Simulation summary

MACE-MPA-0 (machine-learned potential) predicts that Al2CoCu intermetallic in P4/mmm (+0.8% [110] uniaxial strain) (remark: without LO-TO splitting) has an ω_max(Γ) of 347 cm⁻¹. MACE-MPA-0 (machine-learned potential) gives TiCu intermetallic in P-6m2 (-1.6% (0001) biaxial strain) a volume of 14.3 A^3/atom. In the lab, unstrained TiCu (P4/mmm) shows a volume of 14.08 Å³/atom (diffraction). PBE+D3(BJ) predicts that MoWS2Se2 in P-6m2 (remark: doubtful) has an orientationally averaged electronic relative permittivity εr,∞ of 13.06. PBEsol predicts that α-quartz silica (+1.5% [1-100] uniaxial strain) has a total (electronic + ionic) dielectric constant of 4.6. Experimentally, unstrained SiO2 (hexagonal, P3121) has a static permittivity of 4.5 (at 1 MHz). r²SCAN gives tin germanide (SnGe) in P6_3/mmc (remark: doubtful: it includes the strain energy of another functional's geometry) a formation energy per atom of 0.29 eV per atom. LDA predicts that tetragonal barium titanate (remark: doubtful) has a mh* (harmonic average over directions) of 1.159 mₑ. PBEsol predicts that Ru2RhPt in P3m1 (-1.2% uniaxial strain along [1-100]) has an E_strained − E_unstrained of 2.655 meV atom⁻¹ and an applied uniaxial stress (σ > 0 for tension) of -5.317 GPa. PBE predicts that NiSi in P213 (on the lattice of RuSi) has an incompressibility of 39 GPa. As measured, unstrained NiSi (P213) has a bulk modulus of 161 GPa (powder, diamond anvil cell XRD at room temperature). revPBE predicts that Sn3SiO8 in Immm (+1.5% (001) biaxial strain) has a mh* (harmonic average over directions) of 1.484 mₑ. Stillinger-Weber (force field) predicts that wurtzite GaN in P63mc (+2% biaxial strain in the (0001) plane) (remark: without LO-TO splitting) has an ω_max(Γ) of 847 cm⁻¹. In the lab, unstrained GaN (P63mc) shows a highest zone-centre phonon of 692 cm⁻¹ (300 K, inelastic x-ray scattering). PBE+U gives sodium manganese bismuth oxide (Na2Mn3BiO8) in R-3m a volume of 13.0 A^3/atom. PBEsol predicts that Li2CuInAs2 in R3m (at 10 GPa) has a theoretical E_gap of 0.00 eV.